{"compound": "Re2 Zr1", "space_group": "P63/mmc, No. 194", "method": "DFT (r2SCAN)", "permittivity at 633 nm (ε1)": -5.1, "permittivity at 633 nm (ε2)": 37}
{"compound": "Cs2SrSnCl6", "space_group": "Fm-3m", "method": "r2SCAN+rVV10", "formation energy [eV/atom]": -2.2}
{"compound": "Fe3Ni2Rh2", "space_group": "C2/m", "method": "DFT (r2SCAN)", "computed band gap [eV]": 0.0}
{"compound": "Ba3 Br2 O2", "space_group": "C2/m, No. 12", "method": "r2SCAN+rVV10 shifted to the HSE06 gap", "refractive index at long wavelengths": 1.82, "electronic permittivity": 3.32, "refractive index at 589 nm": 1.86, "birefringence at long wavelengths": 0.038, "birefringence at 589 nm": 0.041, "Abbe number": 33}
{"compound": "Au1 C1 Sc3", "space_group": "Imma, No. 74", "method": "DFT (r2SCAN)", "unscreened plasma energy of free electrons [eV]": 2.35, "least unscreened plasma energy over polarisations [eV]": 1.95, "lowest plasmon [eV]": 7.53, "sunlight absorbed by an opaque piece [%]": 55, "daylight through a 10 nm film [%]": 29, "width of hyperbolic range [eV]": 0.00}
{"compound": "Ho-211 (BaHo2CuO5)", "method": "r2SCAN+U", "volume [Å³/atom]": 13, "observed": "volume = 13.67 Å³/atom (diffraction)"}
{"compound": "Mo4 W3", "space_group": "I4/mmm, No. 139", "method": "DFT (r2SCAN)", "plasma frequency [eV]": 7.37, "rms Fermi velocity [×10⁵ m/s]": 8.37, "resistivity times mean free path [×10⁻¹⁶ Ω m²]": 8.23, "lowest plasma frequency [eV]": 7.33, "highest plasma frequency [eV]": 7.46, "resistivity times mean free path along best axis [×10⁻¹⁶ Ω m²]": 7.90}
{"compound": "C4H9B5La2O15", "space_group": "Cc", "method": "r2SCAN+rVV10", "nearest neighbours (H–O) [Å]": 0.97, "nearest neighbours (H–C) [Å]": 1.09, "nearest neighbours (C–O) [Å]": 1.26, "nearest neighbours (B–O) [Å]": 1.34, "nearest neighbours (La–O) [Å]": 2.39}